First-principles data

[RPBE] eulytite-type bismuth germanate (remark: of the electrons alone, at long wavelengths): index of refraction (n) = 2.09, double refraction = 0.000; vs experimental value: refractive index 2.15 (mean index)
[HSE06] MnWO4 (P2/c), on the r2SCAN+rVV10 structure (remark: on the structure from r²SCAN+rVV10, of the electrons alone, at long wavelengths): index of refraction (n) = 2.24, double refraction = 0.158; vs experimental value: refractive index 2.22 (huebnerite, at 589 nm), size of the birefringence 0.13 (hübnerite, single crystal, at 589 nm)
[revPBE] cubic sodium tungstate (Fd-3m, cubic) (remark: of the electrons alone, at long wavelengths): index of refraction (n) = 1.64, double refraction = 0.000; vs experimental value: refractive index 1.679 (powder, at 589 nm, grain immersion)
[r2SCAN+rVV10 with independent particles and HSE06's gap, at 589 nm] zinc blende silver iodide, r2SCAN+rVV10 optimized structure: index of refraction (n) = 2.27, double refraction = 0.000; vs experimental value: refractive index 2.22 (sphalerite, at 589 nm); AgI (iodyrite, P63mc): size of the birefringence 0.01 (single crystal, at 589 nm)
[HSE06] orthorhombic BaHo2ZnO5 (Pnma, orthorhombic) (remark: of the electrons alone, at long wavelengths): index of refraction (n) = 2.00, double refraction = 0.0164
[r2SCAN+U with independent particles and G0W0's gap, at 589 nm] perovskite potassium cobalt fluoride (Pm-3m, cubic), using the r2SCAN+U-optimized structure: index of refraction (n) = 1.49, double refraction = 0.00206; vs experimental value: refractive index 1.475 (at 589 nm)
[PBE] beta-lithium gallate (remark: of the electrons alone, at long wavelengths): index of refraction (n) = 1.83, double refraction = 0.0379; vs experimental value: refractive index 1.7351 (single crystal, at 580 nm, least principal value)
[r2SCAN] Ba3MgNb2O9 (P-3m1) (remark: of the electrons alone, at long wavelengths): index of refraction (n) = 2.12, double refraction = 0.0333
[r2SCAN] ferroelectric lithium niobate (R3c, rhombohedral), geometry optimized at the r²SCAN-D4 level (remark: of the electrons alone, at long wavelengths): index of refraction (n) = 2.22, double refraction = 0.0541; vs experimental value: refractive index 2.286 (single crystal, n0), size of the birefringence 0.086 (single crystal, at 633 nm)
[B3LYP] orthorhombic potassium perchlorate (Pnma, orthorhombic) (remark: of the electrons alone, at long wavelengths): index of refraction (n) = 1.44, double refraction = 0.00300; vs experimental value: refractive index 1.4724 (at 589 nm, tabulated value at the sodium D line)
[HSEsol] double perovskite barium yttrium tantalate (Fm-3m, cubic) (remark: of the electrons alone, at long wavelengths): index of refraction (n) = 2.03, double refraction = 0.000
[revPBE] wolframite-type manganese molybdate (remark: of the electrons alone, at long wavelengths): index of refraction (n) = 3.11, double refraction = 0.666; vs experimental value: MnMoO4 (C2/m): refractive index 2.11 (mean index, strongly birefringent)
[LDA] alpha-copper(I) azide (remark: of the electrons alone, at long wavelengths): index of refraction (n) = 2.98, double refraction = 1.05
[r2SCAN+D3] Na3AlF6 (P21/c) (remark: of the electrons alone, at long wavelengths): index of refraction (n) = 1.36, double refraction = 0.00147; vs experimental value: refractive index 1.34 (cryolite, at 589 nm, single value), size of the birefringence 0.001 (cryolite, monoclinic, at 589 nm, maximum birefringence)
[revPBE] wurtzite BeO (P63mc) (remark: of the electrons alone, at long wavelengths): index of refraction (n) = 1.76, double refraction = 0.0184; vs experimental value: refractive index 1.718 (powder, fired at 1700 C), size of the birefringence 0.015 (bromellite, at 589 nm)
[r2SCAN] tetragonal bismuth oxyselenide (I4/mmm, tetragonal), geometry optimized at the r²SCAN-D4 level (remark: of the electrons alone, at long wavelengths): index of refraction (n) = 3.31, double refraction = 0.417